Q: What does GGA-PBEsol give for orthorhombic Cd4SnTe5 (space group Immm, #71)?
A: The volume is 27.6 Å3/atom.

Q: What does vdW-DF2 give for hexagonal GeO (space group P6_3mc, #186)?
A: The volume is 18.7 Å3/atom.

Q: What does PET-OMat-S+D3(BJ) (machine-learned potential) give for tetragonal Zn2SSe (space group P-4m2, #115)?
A: The volume is 21.0 Å3/atom.

Q: What does HSE give for triclinic Pt5Ge (space group P-1, #2)?
A: The volume is 15.2 Å3/atom.

Q: What does r²SCAN+D3(BJ)-ATM give for monoclinic Zr3S3Se2Te (space group Cm, #8) (+0.75% (001) biaxial strain)?
A: The volume is 26.0 Å3/atom.

Q: What does r²SCAN give for hexagonal Hf4GeC2S (space group P-6m2, #187)?
A: The volume is 15.4 Å3/atom.

Task: estimate the r²SCAN+D4 result for Cd2Hg3ZnS6 (space group Cm).
Answer: volume 24.4 Å3/atom

Q: What does GGA-PBEsol give for YV2Ga2 (space group I4/mmm) (at 5 GPa)?
A: The volume is 16.4 Å3/atom.

Task: estimate the HSE12s result for tetragonal Mg2Y2AgAu3 (space group I4mm, #107).
Answer: volume 20.9 Å3/atom

Q: What does GGA-PBEsol give for tetragonal AgCuZnSnSe4 (space group I-4, #82)?
A: The volume is 24.1 Å3/atom.

Task: estimate the r²SCAN result for tetragonal AuF (space group I4_1/amd, #141).
Answer: volume 19.2 Å3/atom

Task: estimate the MACE-MPA-0 (machine-learned potential) result for tetragonal IrPtCu (space group P4/nmm, #129).
Answer: volume 14.1 Å3/atom

Q: What does GGA-PBEsol give for rhombohedral GeTe (under an applied pressure of 2 GPa)?
A: The volume is 25.2 Å3/atom.
Experimentally, GeTe (Fm-3m) at ambient pressure has a volume of 27.16 Å³/atom (diffraction).

Task: estimate the LDA result for cubic MoTi (space group Pm-3m, #221).
Answer: volume 14.8 Å3/atom

Q: What does GGA-PBEsol give for NiAs-type TiSe?
A: The volume is 16.5 Å3/atom.
Experiment gives it a volume of 17.06 Å³/atom (diffraction).

Task: estimate the r²SCAN+SOC result for NbTi5C6 (space group P-3m1) (-1.5% uniaxial strain along [0001]).
Answer: volume 10.2 Å3/atom

Q: What does PBEsol+D3 give for trigonal Zn2SCl2 (space group P-3m1, #164)?
A: The volume is 18.3 Å3/atom.

Q: What does HISS give for orthorhombic Hg3ZnSTe3 (space group Amm2, #38)?
A: The volume is 30.6 Å3/atom.

Q: What does rVV10 give for monoclinic HPbSeCl (space group C2/m, #12) (+1.5% (001) biaxial strain)?
A: The volume is 25.0 Å3/atom.

Task: estimate the GGA-PBEsol result for trigonal GaIn2Sb3 (space group P3m1, #156).
Answer: volume 32.6 Å3/atom

Task: estimate the r²SCAN+D4 result for cubic ZnO2.
Answer: volume 9.6 Å3/atom

Task: estimate the HSE03 result for trigonal Cr7Al2 (space group P-3m1, #164).
Answer: volume 11.8 Å3/atom

Task: estimate the r²SCAN result for As4SiS8 (space group F-43m) (at 2 GPa).
Answer: volume 21.3 Å3/atom

Q: What does GGA-PBEsol give for cubic CaZrRhAl (space group F-43m, #216)?
A: The volume is 17.8 Å3/atom.

Q: What does LDA give for tetragonal Mg3ZnO4 (space group I-42m, #121)?
A: The volume is 11.4 Å3/atom.

Q: What does MACE-MPA-0 (machine-learned potential) give for W3Fe5 (space group P4/mmm)?
A: The volume is 13.0 Å3/atom.

Q: What does PET-OMAD-S+D3(BJ) (machine-learned potential) give for rhombohedral BeCd2ZnS4 (space group R3m, #160) (under uniaxial strain of -2.4% in the [11-20] direction)?
A: The volume is 19.8 Å3/atom.

Task: estimate the mBEEF result for hexagonal Mg3BN3 (space group P6_3/mmc, #194) (under uniaxial strain of -1.5% in the [1-100] direction).
Answer: volume 12.2 Å3/atom
When unstrained Mg3BN3 (P63/mmc) is measured, the volume is 12.46 Å³/atom (diffraction).

Q: What does GGA-PBEsol give for monoclinic NaHSe (space group P2_1/m, #11)?
A: The volume is 18.8 Å3/atom.

Task: estimate the r²SCAN result for orthorhombic Ti2ZnN (space group Cmcm, #63).
Answer: volume 12.6 Å3/atom

Q: What does GGA-PBEsol give for orthorhombic CoPd5GeSi2 (space group Amm2, #38)?
A: The volume is 13.7 Å3/atom.

Task: estimate the PET-OMat-S (machine-learned potential) result for monoclinic Ti2Ta3VC4 (space group C2, #5).
Answer: volume 12.4 Å3/atom